Computed values

| compound | space group | case | functional | remark | result | experiment |
|---|---|---|---|---|---|---|
| Y11BeW12O48 | P1 | - | r2SCAN+U | the magnetic order is undecided | largest local moment 0.43 μB; saturation magnetization 0.01 T; energy by which FM order is favored over the best competing order 0.0 meV per magnetic atom | - |
| HfSb2 | C2/m | - | r2SCAN+rVV10 | - | elastic shear modulus 39 GPa; elastic modulus (E) 102 GPa | - |
| Ce20BiO42 | P-3 | - | DFT-r2SCAN | the magnetic order is undecided | largest local moment 0.13 μB; saturation magnetization 0.01 T | - |
| LaRuH5 | Immm | - | DFT-r2SCAN | - | average volume per atom 10.3 Å³/atom | - |
| PbGeO4 | Pbcn | - | DFT-HSE06 | - | calculated lowest direct bandgap 1.35 eV; calculated band gap with SOC 1.27 eV | - |
| Li3LaN2 | I-42d | (211) slab | DFT-r2SCAN | perhaps lowered by a distortion | surface energy per unit area 0.31 J m-2 | - |
| La6NbO12 | R-3 | - | DFT-PBEsol | - | largest local moment 0.14 μB; saturation magnetization 0.04 T; absolute DOS spin polarization at EF 91 %; energy by which FM order is favored over the best competing order 6 meV per magnetic atom | - |
| double perovskite Sr2CaWO6 | P2_1/c | - | DFT-r2SCAN | - | K0 127 GPa | - |
| AlTi2Nb26S48 | P-31m | - | DFT-r2SCAN | - | elastic shear modulus 56 GPa; elastic modulus (E) 134 GPa | - |
| Mn9Ga8S20 | P3m1 | - | DFT-r2SCAN | - | elastic shear modulus 15 GPa; elastic modulus (E) 37 GPa | - |
| CaW3N6 | P6_3/mcm | - | DFT-r2SCAN | the magnetic order is undecided | magnetic moment 0.14 μB/atom | - |
| ZrTi5O12 | Cm | - | DFT-r2SCAN | - | density ρ 4.05 g/cm3; ΔE vs. competing phases 27 meV atom⁻¹; E_coh 6.88 eV atom⁻¹ | - |
| AgAu3Sc4O8 | R-3m | - | DFT-PBEsol | - | elastic shear modulus 44 GPa; elastic modulus (E) 121 GPa | - |
| NaZr2NS2 | P-3m1 | - | DFT-r2SCAN | - | area-averaged γ of the equilibrium crystal shape (ECS) 0.72 J m-2; largest {hkl} Wulff area fraction 87 %; flatness of the crystal's equilibrium form 1.07; elongation of the equilibrium crystal habit 1; particle sphericity from the Wulff construction 0.84; E_form (5 nm NP) -1.692 eV atom⁻¹ | - |
| Li2Pt3P | P4332 | - | DFT-r2SCAN | - | density ρ 11.60 g/cm3; ΔE vs. competing phases -85 meV atom⁻¹; E_coh 4.68 eV atom⁻¹; DOS at the Fermi level 0.22 per eV per atom | - |
| Sn9Sb6OSe2 | P31m | - | DFT-r2SCAN | - | K0 27 GPa | - |
| MgMo9Zn7Al18Ge | P1 | - | OFR2 | - | average volume per atom 14.6 Å³/atom | - |
| wurtzite-derived Zn3WN4 | - | - | DFT-r2SCAN | - | calculated bandgap 2.99 eV | band gap 4.0 eV (powder, diffuse reflectance) |
| Ti3Pt2Au2C2 | R-3m | (0001) slab | DFT-r2SCAN | - | electron work function 5.12 eV | - |
| Na2CaPd2 | I4/mmm | - | DFT-r2SCAN | - | density ρ 4.29 g/cm3; ΔE vs. competing phases 156 meV atom⁻¹; E_coh 2.76 eV atom⁻¹; DOS at the Fermi level 0.35 per eV per atom | - |
| Sr2NiPdB2N2 | P-4m2 | - | DFT-PBEsol | - | average volume per atom 13.6 Å³/atom | - |
| Mg5Ti2Nb2C3O6 | P-3m1 | - | DFT-r2SCAN | - | magnetic moment 0.00 μB/atom | - |
| CaTi2O4 | Cmcm | - | r2SCAN+U | - | average volume per atom 11.1 Å³/atom | volume 10.87 Å³/atom (diffraction) |
| Zr2MnIr5B2 | P4/mbm | - | DFT-r2SCAN | - | elastic shear modulus 117 GPa; elastic modulus (E) 305 GPa | - |